{"formula": "Pt₃PdSi₄", "sg": "Pm", "case": "+1.5% uniaxial strain along [100]", "xc": "PET-OMAD-S (machine-learned potential)", "volume per atom [Å³ per atom]": 14.9}
{"formula": "LiSbS2", "sg": "Pmmm", "case": "at 4 GPa", "xc": "DFT-PBEsol", "volume per atom [Å³ per atom]": 20.3}
{"formula": "YMnWO₆", "sg": "C2/c", "xc": "PBE+U", "volume per atom [Å³ per atom]": 12.8}
{"formula": "CaPdF₆", "sg": "R3̄", "case": "-1% biaxial strain in the (0001) plane", "experiment": "unstrained CaPdF6 (R-3): volume 14.18 Å³/atom (diffraction)", "xc": "MACE-MPA-0 (machine-learned potential)", "volume per atom [Å³ per atom]": 16.1}
{"formula": "CuTaO₃", "sg": "Cmcm", "xc": "DFT-PBE", "volume per atom [Å³ per atom]": 16.7}
{"formula": "MnCoPdNi", "sg": "Pmmm", "case": "+1% biaxial strain in the (001) plane", "xc": "MACE-MPA-0 (machine-learned potential)", "volume per atom [Å³ per atom]": 13.0}
{"formula": "BiNbO4", "sg": "Cmmm", "experiment": "BiNbO4 (P-1): volume 13.55 Å³/atom (diffraction)", "xc": "DFT-PBEsol", "volume per atom [Å³ per atom]": 14.0}
{"formula": "HfO2", "sg": "P42/nmc", "experiment": "HfO2 (P21/c): volume 11.53 Å³/atom (diffraction)", "xc": "DFT-PBE", "volume per atom [Å³ per atom]": 11.4}
{"formula": "Ti4Ir7Co", "sg": "C2/m", "case": "at 10 GPa", "xc": "MACE-MPA-0 (machine-learned potential)", "volume per atom [Å³ per atom]": 14.9}
{"formula": "rock-salt AgBr", "sg": "Fm3̄m", "experiment": "volume 24.07 Å³/atom (diffraction)", "xc": "DFT-PBE", "volume per atom [Å³ per atom]": 24.9}
{"formula": "ZrTi₃Si₂Ge₂", "sg": "Pm", "case": "-0.8% biaxial strain in the (010) plane", "xc": "MACE-MPA-0 (machine-learned potential)", "volume per atom [Å³ per atom]": 16.0}
{"formula": "NbWS₂Se₂", "sg": "P3m1", "case": "+2% biaxial strain in the (0001) plane", "xc": "GFN1-xTB (tight binding)", "volume per atom [Å³ per atom]": 18.2}